DFT results

O6SnSr2Ti (space group No. 225); PBE0; calculated electronic band gap: 5.62 eV
B4MoNb(11-20) surface (space group No. 191), 4.6 Å film; DFT (PBEsol); calculated electronic band gap: 0.00 eV
AlNi, slab cut parallel to the (110) plane, about 8 Å thick; DFT (PBEsol); calculated electronic band gap: 0.00 eV
CMo, slab cut parallel to the (10-10) plane, about 10 Å thick, with As for the outermost C; DFT (PBE); calculated electronic band gap: 0.00 eV
Te2W (space group No. 160), ultrathin sheet, 1 layer; GLLB-SC; calculated electronic band gap: 1.39 eV [measured: Te2W (1T' monolayer, Pmn21): band gap 0.06 eV (monolayer, film, doped, ARPES)]
BaO16Pb2S4Sr (space group No. 6); HSE06@PBE; calculated electronic band gap: 5.82 eV
AlGaN6Sc4 (space group No. 12); r2SCAN0; calculated electronic band gap: 2.79 eV
ordered TaTe1.25S0.75, ultrathin sheet; DFT (PBEsol); calculated electronic band gap: 0.00 eV
cubic CdSe(110) surface (space group No. 216), 4.3 Å film; HSE06@PBE; calculated electronic band gap: 2.67 eV [measured: bulk CdSe (zincblende, F-43m): band gap 1.67 eV]
niccolite (AsNi), (11-20) facet, 7.3 Å film; DFT (PBEsol); calculated electronic band gap: 0.00 eV [measured: bulk AsNi (niccolite, P63/mmc): band gap 0 eV (metallic, no gap)]
As2BeGe (space group No. 160); optB88-vdW; calculated electronic band gap: 0.00 eV
ordered Sn0.5Ge0.5(0001) surface (space group No. 166), 21.2 Å film, hydrogen-capped; DFT (LDA) (remark: doubtful: so small a gap may close between the k-points); calculated electronic band gap: 0.02 eV
Bi2Ca(001) surface (space group No. 63), 9.0 Å film; DFT (PBEsol); calculated electronic band gap: 0.00 eV [measured: bulk Bi2Ca (Cmcm): band gap 0 eV (a metal, no gap)]
ordered GeSe0.25S0.75, ultrathin sheet; DFT (LDA); calculated electronic band gap: 1.06 eV
CNZr2(11-20) surface (space group No. 166), 4.9 Å film; optB88-vdW; calculated electronic band gap: 0.00 eV
N2SiZn(11-20) surface (space group No. 156), 4.6 Å film; HSE06@PBE; calculated electronic band gap: 2.46 eV
Cu4OS (space group No. 215); hybrid DFT (HSE06); calculated electronic band gap: 2.40 eV
BaHfO6SrZr (space group No. 8); HSE06@PBE; calculated electronic band gap: 5.55 eV
YNi2Si2 (space group I4/mmm); DFT (PBE); calculated electronic band gap: 0.00 eV
PSc, slab cut parallel to the (001) plane, about 11 Å thick, with Y for the outermost Sc; DFT (PBE); calculated electronic band gap: 0.00 eV
rock salt CdO(110) surface, 8.3 Å film; PBE+D3; calculated electronic band gap: 0.00 eV [measured: CdO (Fm-3m): optical gap 2.3 eV (undoped)]
NbH (space group I4/mmm), (001) surface, 5.9 Å film; DFT (PBE); calculated electronic band gap: 0.00 eV
InP(110) surface, 16.8 Å film; HSE06@PBE; calculated electronic band gap: 1.45 eV [measured: bulk InP (cubic (-43m), F-43m): band gap 1.35 eV]
AsGa(110) surface, 6.0 Å film; hybrid DFT (HSE06); calculated electronic band gap: 0.79 eV [measured: bulk AsGa (F-43m): band gap 1.42 eV (300 K, bulk)]